crystal & symmetry & case & experimental value & functional & remark & result \\
\hline
NiMnI₂ & No. 160 & - & - & DFT-r2SCAN & - & formation energy -0.3 eV per atom \\
NaMn₃O₄ & No. 221 & - & - & PBE+U & - & largest atomic magnetic moment 4.16 Bohr magnetons; saturation magnetisation μ_0M_s 0.61 T; magnitude of the spin polarisation of the Fermi-level density of states 33 %; ferromagnetic stabilization energy relative to the lowest competing magnetic order -30 meV per magnetic atom \\
Y4Zn3Sn4 & R3m & no spin & - & DFT-r2SCAN & - & average volume per atom 24 Å^3/atom \\
Ba₂ZrB₄O₁₀ & No. 5 & - & - & DFT-r2SCAN & - & formation energy -3.0 eV per atom \\
RbInSn₂Se₆ & No. 193 & - & RbInSn2Se6 (trigonal): density 4.832 g/cm³ (single crystal, calculated from X-ray cell) & r²SCAN+rVV10 & - & density ρ 4.67 g cm⁻³; ΔE vs. competing phases 10 meV/atom; crystal binding energy relative to isolated atoms 3.36 eV per atom \\
SrMnCrThO₆ & No. 2 & - & - & r²SCAN+U & - & average volume per atom 12 Å^3/atom \\
GdMg₃N₃ & No. 194 & - & - & DFT-r2SCAN & - & formation energy -1.1 eV per atom \\
RbVMo₂O₈ & No. 164 & - & - & DFT-r2SCAN & - & formation energy -2.3 eV per atom \\
Na₈Fe₃S₈ & No. 5 & - & - & DFT-PBEsol & the magnetic order is undecided & largest atomic magnetic moment 2.88 Bohr magnetons; saturation magnetisation μ_0M_s 0.00 T; magnitude of the spin polarisation of the Fermi-level density of states 0.0 %; ferromagnetic stabilization energy relative to the lowest competing magnetic order -144 meV per magnetic atom \\
ScTeBr & Pmmn & - & - & r²SCAN+D4 & - & density ρ 4.56 g cm⁻³; ΔE vs. competing phases 23 meV/atom \\
cotunnite-type zirconium dioxide & No. 62 & - & ZrO2 (P21/c): volume 11.88 Å³/atom (diffraction) & DFT-PBE & - & average volume per atom 10 Å^3/atom \\
calcium monophosphide & No. 189 & - & - & HSEsol & - & computed energy band gap 1.0 eV \\
Ca₂Fe₃O₈ & No. 5 & temperature: 800 & - & PET-OMat, by classical dynamics at 300 K & - & α_L(300 K) from MD with a universal MLIP 13.3 ppm/K \\
Sr₂MgO₂Cl₂ & No. 11 & - & - & DFT-HSE06 & - & computed minimum direct band gap 5.09 eV \\
CePt3Al2 & P6/mmm & - & - & DFT-PBE & - & net magnetic moment μ 0.0 Bohr magnetons per atom \\
RbLiBr₂ & No. 122 & - & - & DFT-r2SCAN & - & formation energy -1.8 eV per atom \\